Simulation summary

According to PET-OMat-S (machine-learned potential), neutral antisite Ag on the Mg sublattice in MgAg$_2$ in Cmcm (36-atom cell, Mg-rich) has a defect formation enthalpy ΔH$_f$ of 0.81 eV.
According to PBEsol, Fe4Pt4Ni3Pd in P1 has a magnetic moment per atom of 1.28 Bohr magnetons per atom.
At the PBEsol level, ordered Ta$_{0.5}$Nb$_{0.5}$N(100) surface in Imm2 (10.1 Å film) shows a surface energy of 3.61 J/m².
At the WC level, a Cu-for-Mg substitution in BaMg$_2$P$_2$ in P$\bar{3}$m1 (1 in 12) (remark: doubtful: it includes the strain energy of another functional's geometry) shows an energy of substitution of 2.07 eV.
Measurements on SiO2 (phase not stated) find an electron affinity of 0.9 eV. According to WC, the (110) surface of stishovite (SiO2) in P42/mnm (5.9 Å film) has an E$_{vac}$ − E$_{CBM}$ of 4.01 eV.
According to HSE06, a sheet of WSTe in R3m (2 layers) (remark: doubtful) has an ionisation energy of 6.04 eV.
According to PBEsol, RhPt in R-3m has a unit-cell edge length a of 2.728 angstrom, a lattice parameter c of 13.28 angstrom, a crystallographic density D$_x$ of 17.35 g/cm³, a nearest-neighbor distance averaged over all atoms of 2.716 angstrom and a minimum nearest-neighbour distance of 2.716 angstrom.
Measurements on AuBr (P42/ncm) find a volume of 28.02 Å³/atom (diffraction). According to PBE+D3(BJ), P-aurous bromide has a volume of 27.3 Å^3/atom.